[r2SCAN+U ΔSCF, scaled to measurement] KNa2GdBr6 [R3, no. 146]: estimated energy of the first Ce³⁺ 4f–5d absorption band = 3.55 eV
[r²SCAN] chalcopyrite AgGaTe2: cell volume per atom = 30.7 A^3/atom [observed: volume = 29.51 Å³/atom (diffraction)]
[r²SCAN] NiCu4Al5 [C2/m, no. 12], (51-1) surface plane, nonmagnetic calculation: surface energy per unit area = 1.62 J m-2
[band alignment (HSE06, as a correction to r2SCAN+rVV10)] chalcopyrite ZnSiAs2, (110) surface plane, against: water: energy difference EC − E(H⁺/H₂) at pH 7 (HSE06, vacuum scale) = 0.38 eV, depth of the valence band edge below the water oxidation level at pH 7 with the HSE06 hybrid functional = 0.13 eV, lower of the HSE06 driving forces for hydrogen and oxygen evolution at pH 7 = 0.13 eV
[r²SCAN] Ba6RhAu3 [P21/c, no. 14]: heat of formation = -0.55 eV per atom
[r2SCAN+rVV10] Y3Cu2Ga [P21/m, no. 11]: heat of formation = -0.38 eV per atom
[r²SCAN] spinel Mg2SiO4: heat of formation = -3.02 eV per atom [observed: formation enthalpy = -513.3 kcal/mol (spinel, 298 K)]
[r²SCAN] Mn5Ge3 [P63/mcm, no. 193], (10-12) surface plane (remark: on (10−12), next to Ge and Mn): r²SCAN co-adsorption energy of adjacent H2 fragments = -0.05 eV
[r²SCAN] Sr6BiFe(BO3)6 [R-3, no. 148]: computed bandgap energy = 1.93 eV
[r²SCAN] MgBeSn2P4 [I-4, no. 82]: ρ = 3.67 g/cm^3, energy of cohesion = 3.52 eV per atom
[r²SCAN] In2Ga4O9 [P-3c1, no. 165]: ε∞ (r2SCAN) = 4.18
[r2SCAN+rVV10] In4Sb2Se9 [P21/m, no. 11], (100) surface plane: surface energy per unit area = 0.37 J m-2
[PBE0] Ba4CaZnSi8B4O28 [Cm, no. 8]: cell volume per atom = 13.1 A^3/atom
[r2SCAN+rVV10] AgCdInSe3 [Cm]: elastic shear modulus = 13 GPa, Young modulus = 35 GPa
[the study of doping limits (r2SCAN, against HSE06's band edges)] CaF2 [Fm-3m]: n-type doping limit below the CBM = 0.18 eV, lowest Fermi level attainable by p-type doping, referenced to the VBM = 0.40 eV
[r²SCAN] Hf4Ru5In [R-3m, no. 166], (10-14) surface plane: surface energy per unit area = 2.65 J m-2